Simulation summary

Within r2SCAN, Sc3RuC4 (space group Immm) is found to have a heat of formation of -0.7 eV atom⁻¹.
Within PET-MAD-S 1.6 (machine-learned potential), BiS2 (space group C2/m) is found to have a heat of formation of -0.4 eV atom⁻¹.
YScO3 (space group P3m1) was studied in MACE-MPA-0 (machine-learned potential), where its heat of formation equals -3.6 eV atom⁻¹.
Within LDA, TaNb (space group Pm-3m) (remark: doubtful: it includes the strain energy of another functional's geometry) is found to have a heat of formation of 0.0 eV atom⁻¹.
Ni2Pt2GeSi3 (space group Pm) was studied in r2SCAN, where its heat of formation equals -0.5 eV atom⁻¹.
A freestanding sheet of Bi4Sb2S9 was studied in PBEsol, where its heat of formation equals -0.3 eV atom⁻¹.
A freestanding sheet of TlGaS2 (space group P3m1) (thickness 1 layer) was studied in PET-MAD-S 1.6+D3(BJ) (machine-learned potential), where its heat of formation equals -0.4 eV atom⁻¹.
Fe5CoNi4 (space group P2/m) was studied in PBEsol, where its heat of formation equals 0.0 eV atom⁻¹.
Rb2PbSnCl6 (space group P4/m) was studied in PBEsol, where its heat of formation equals -1.5 eV atom⁻¹.
Within PBE+D3(BJ), TiSnSe4 (space group P21/m) is found to have a heat of formation of -0.7 eV atom⁻¹.
MoP (space group P63/mmc) was studied in LDA, where its heat of formation equals -0.7 eV atom⁻¹.
Hf2TaNbB8 (space group Pmmm) was studied in revTPSS (remark: doubtful: it includes the strain energy of another functional's geometry), where its heat of formation equals -0.9 eV atom⁻¹.
half-Heusler MgNiBi was studied in PET-OMat-S (machine-learned potential), where its heat of formation equals -0.2 eV atom⁻¹.
Fe2Co2Ni3Pt (space group I4mm) was studied in PET-OMat-S (machine-learned potential), where its heat of formation equals -0.1 eV atom⁻¹.
Pb3Sn2SSe4 (space group R3m) was studied in LDA (remark: doubtful: it includes the strain energy of another functional's geometry), where its heat of formation equals -0.5 eV atom⁻¹.
V6BiSb3 (space group R3m) was studied in PBEsol, where its heat of formation equals -0.1 eV atom⁻¹.
Li2O (space group Fm-3m) was studied in SevenNet-0 (machine-learned potential), where its heat of formation equals -1.8 eV atom⁻¹. Experiment gives it a formation enthalpy of -597.9 kJ/mol (cubic, 298.15 K).
Within PBEsol, Ge2SiN4 (space group Pm) (remark: doubtful) is found to have a heat of formation of -0.5 eV atom⁻¹.
TiMoS4 (space group P-6m2) was studied in PBE+D3(BJ), where its heat of formation equals -1.1 eV atom⁻¹.
Within PET-MAD-S 1.6 (machine-learned potential), ScP (space group P63/mmc) is found to have a heat of formation of -1.7 eV atom⁻¹. When ScP (Fm-3m) is measured, the formation enthalpy is -343 kJ/mol (298 K, Knudsen effusion at 1767-2209 K).
Within PBE, In3P2As (space group Pm) (remark: doubtful: it includes the strain energy of another functional's geometry) is found to have a heat of formation of -0.2 eV atom⁻¹.
NaMg4LaBi4 (space group P2/m) was studied in PET-MAD-S 1.6 (machine-learned potential), where its heat of formation equals -0.6 eV atom⁻¹.
TiCuAl2 (space group P4/mmm) was studied in PBEsol, where its heat of formation equals -0.3 eV atom⁻¹.
YCu (space group Pm-3m) was studied in MACE-MPA-0 (machine-learned potential), where its heat of formation equals -0.2 eV atom⁻¹. Measurements on it find a formation enthalpy of -39 kJ/mol, or -0.2 eV/atom.